Simulation summary

crystal	symmetry	case	theory	remark	result	lab value
Li2AgZn	P4/mmm	at 6 GPa	HSE06 hybrid DFT	doubtful	⟨v<sub>F</sub>⟩ 9.619 10⁵ m/s	-
NiRuW<sub>2</sub>	Pmm2	+1% uniaxial deformation along [001]	revTPSS	-	⟨v<sub>F</sub>⟩ 3.467 10⁵ m/s	-
AlMo	Fd-3m	-	vdW-DF2	doubtful	⟨v<sub>F</sub>⟩ 4.662 10⁵ m/s	-
CaYAgZn	F-43m	-	DFT (PBEsol)	doubtful	⟨v<sub>F</sub>⟩ 4.572 10⁵ m/s	-
MoGeO<sub>2</sub>	R-3m	-2% uniaxial deformation along [11-20]	DFT-LDA	-	⟨v<sub>F</sub>⟩ 6.155 10⁵ m/s	-
Cu<sub>3</sub>Ir	Pm-3m	-	DFT-LDA	-	⟨v<sub>F</sub>⟩ 3.804 10⁵ m/s	-
ScCoC2	Amm2	-	r2SCAN meta-GGA	doubtful	⟨v<sub>F</sub>⟩ 2.517 10⁵ m/s	-
SnAg	Cmcm	-	optB88-vdW	doubtful	⟨v<sub>F</sub>⟩ 9.542 10⁵ m/s	-
AgPtIn<sub>2</sub>	P4/mmm	-	HISS+SOC	doubtful	⟨v<sub>F</sub>⟩ 11.74 10⁵ m/s	-
Ag<sub>3</sub>Mo	Pmmm	-	DFT-LDA	doubtful	⟨v<sub>F</sub>⟩ 3.348 10⁵ m/s	-
body-centered cubic V	-	+1.5% uniaxial deformation along [111]	r2SCAN meta-GGA	-	⟨v<sub>F</sub>⟩ 4.079 10⁵ m/s; direction-averaged ω<sub>p</sub> 8.192 eV; in-plane Drude plasma frequency 8.153 eV; ħω_p,c 8.270 eV; directionally averaged resistivity–mean free path product 3.515 10⁻¹⁶ Ω m²; (ρλ)_ab 3.575 10⁻¹⁶ Ω m²	unstrained V (Im-3m): plasma energy 5.29 eV (from infrared Drude fit, optical), plasma energy 5.16 eV (Drude fit by eye to infrared optical constants), plasma energy 4.92 eV (from infrared Drude fit, optical)
Al<sub>3</sub>Mg	Pm-3m	-	AM05	doubtful	⟨v<sub>F</sub>⟩ 12.84 10⁵ m/s	-
IrRuZrSc	F-43m	-	DFT (PBEsol)	doubtful	⟨v<sub>F</sub>⟩ 3.566 10⁵ m/s	-
L12 Pt3Ag	Pm-3m	+0.8% biaxial strain in the (001) plane	SCAN	-	⟨v<sub>F</sub>⟩ 4.248 10⁵ m/s	-
La<sub>2</sub>TeS	R3m	-	r²SCAN+SOC	-	⟨v<sub>F</sub>⟩ 2.765 10⁵ m/s	-
AuSr<sub>2</sub>	I4/mmm	-	rMS-RPBEl	-	⟨v<sub>F</sub>⟩ 4.727 10⁵ m/s	-